Calculated properties

According to r2SCAN, Ta15C13 (space group C2/m) has a formation energy of -0.71 eV/atom.

Measurements on ScVO4 (zircon, I41/amd) find a bulk modulus of 178 GPa (300 K, high-pressure powder XRD). According to r2SCAN, scheelite scandium vanadate has a bulk modulus of 174 GPa.